Computed values

## Ba2Mn2NiZn4Ge3As2 (I4/mmm)
r2SCAN results
maximum atomic magnetic moment μ_max: 3.97 μB
saturation magnetization: 0.00 T
absolute value of the spin polarization at E_F: 0.00 %
energy change from FM to the most stable non-FM ordering: -374.5 meV per magnetic atom

## Ba3NbO6 (P1)
r2SCAN results
remark: the magnetic order is undecided
maximum atomic magnetic moment μ_max: 0.53 μB
saturation magnetization: 0.07 T
energy change from FM to the most stable non-FM ordering: 0.0 meV per magnetic atom

## TiPt3Sb5 (P1)
r²SCAN+rVV10 results
maximum atomic magnetic moment μ_max: 0.28 μB
saturation magnetization: 0.00 T
absolute value of the spin polarization at E_F: 0.00 %
energy change from FM to the most stable non-FM ordering: -6 meV per magnetic atom

## YAgTa2Te6 (P63/mcm)
r²SCAN+rVV10 results
remark: the magnetic order is undecided
maximum atomic magnetic moment μ_max: 0.69 μB
saturation magnetization: 0.00 T
absolute value of the spin polarization at E_F: 0.00 %
energy change from FM to the most stable non-FM ordering: -1 meV per magnetic atom

## MgHfMn2 (I4/mmm)
r2SCAN results
maximum atomic magnetic moment μ_max: 3.82 μB
saturation magnetization: 0.00 T
absolute value of the spin polarization at E_F: 0.00 %
energy change from FM to the most stable non-FM ordering: -9 meV per magnetic atom

## Mg2Fe2Se5 (C2/m)
r²SCAN+rVV10 results
maximum atomic magnetic moment μ_max: 3.33 μB
saturation magnetization: 0.00 T
energy change from FM to the most stable non-FM ordering: -293 meV per magnetic atom

## Cu2MoO6 (Pbcn)
r²SCAN+rVV10 results
maximum atomic magnetic moment μ_max: 0.83 μB
saturation magnetization: 0.00 T
energy change from FM to the most stable non-FM ordering: -21 meV per magnetic atom

## CuTaF8 (C222_1)
r²SCAN+rVV10 results
maximum atomic magnetic moment μ_max: 1.16 μB
saturation magnetization: 0.00 T
energy change from FM to the most stable non-FM ordering: -162 meV per magnetic atom

## CoMnFeCrN4 (I-4)
r2SCAN results
maximum atomic magnetic moment μ_max: 3.22 μB
saturation magnetization: 0.27 T
absolute value of the spin polarization at E_F: 69 %

## Hf2Ni5N (P2_1/m)
r2SCAN results
remark: the magnetic order is undecided
maximum atomic magnetic moment μ_max: 0.79 μB
saturation magnetization: 0.00 T
absolute value of the spin polarization at E_F: 0.00 %
energy change from FM to the most stable non-FM ordering: -1 meV per magnetic atom

## Ba2BiFeO6 (Fm-3m)
r²SCAN+U results
maximum atomic magnetic moment μ_max: 3.93 μB
saturation magnetization: 0.00 T
energy change from FM to the most stable non-FM ordering: -127 meV per magnetic atom

## Bi3NiO6 (P1)
r²SCAN+U+rVV10 results
remark: the magnetic order is undecided
maximum atomic magnetic moment μ_max: 1.69 μB
saturation magnetization: 0.05 T
energy change from FM to the most stable non-FM ordering: -1 meV per magnetic atom

## K2Ti5Te8 (Pm)
r2SCAN results
remark: the magnetic order is undecided
maximum atomic magnetic moment μ_max: 1.21 μB
saturation magnetization: 0.17 T
absolute value of the spin polarization at E_F: 100 %
energy change from FM to the most stable non-FM ordering: 0.1 meV per magnetic atom

## MnFe2IrO6 (Ibca)
r²SCAN+U results
remark: the magnetic order is undecided
maximum atomic magnetic moment μ_max: 3.91 μB
saturation magnetization: 0.43 T
energy change from FM to the most stable non-FM ordering: -52 meV per magnetic atom

## TaFe5C (P4/mmm)
r2SCAN results
maximum atomic magnetic moment μ_max: 2.92 μB
saturation magnetization: 1.81 T
absolute value of the spin polarization at E_F: 45 %
energy change from FM to the most stable non-FM ordering: 33 meV per magnetic atom

## Ti11CrAl4 (Amm2)
r2SCAN results
maximum atomic magnetic moment μ_max: 3.13 μB
saturation magnetization: 0.00 T
absolute value of the spin polarization at E_F: 0.00 %
energy change from FM to the most stable non-FM ordering: -80.3 meV per magnetic atom

## Bi2RuO6 (P-1)
r2SCAN results
maximum atomic magnetic moment μ_max: 1.38 μB
saturation magnetization: 0.00 T
energy change from FM to the most stable non-FM ordering: -152 meV per magnetic atom

## HoMnPS (Pnma)
r²SCAN+rVV10 results
remark: 4f moments left out
maximum atomic magnetic moment μ_max: 4.04 μB
saturation magnetization: 0.00 T
energy change from FM to the most stable non-FM ordering: -210 meV per magnetic atom

## Mn5CoP5 (Cmc21)
r²SCAN+rVV10 results
remark: the magnetic order is undecided
maximum atomic magnetic moment μ_max: 3.40 μB
saturation magnetization: 0.00 T
absolute value of the spin polarization at E_F: 0.00 %
energy change from FM to the most stable non-FM ordering: -81.6 meV per magnetic atom

## Bi2NiS4 (C2/m)
r²SCAN+rVV10 results
maximum atomic magnetic moment μ_max: 1.42 μB
saturation magnetization: 0.00 T
energy change from FM to the most stable non-FM ordering: -22.2 meV per magnetic atom

## CuRh2O4 (I41/amd)
r²SCAN+U results
maximum atomic magnetic moment μ_max: 0.43 μB
saturation magnetization: 0.15 T
absolute value of the spin polarization at E_F: 93 %
energy change from FM to the most stable non-FM ordering: 6 meV per magnetic atom
experiment: ordered moment 0.56 μB (tetragonally distorted spinel, powder, for Cu, 4 K, neutron scattering)

## Mn4Ni3CuAs4 (P-43m)
r2SCAN results
maximum atomic magnetic moment μ_max: 3.86 μB
saturation magnetization: 1.09 T
absolute value of the spin polarization at E_F: 92 %
energy change from FM to the most stable non-FM ordering: 157 meV per magnetic atom

## CuMg4Ni3O8 (C2/m)
r²SCAN+U results
maximum atomic magnetic moment μ_max: 1.70 μB
saturation magnetization: 0.55 T
energy change from FM to the most stable non-FM ordering: 2 meV per magnetic atom

## Sr2Bi3RuO12 (C2/m)
r2SCAN results
maximum atomic magnetic moment μ_max: 1.44 μB
saturation magnetization: 0.00 T
energy change from FM to the most stable non-FM ordering: -78 meV per magnetic atom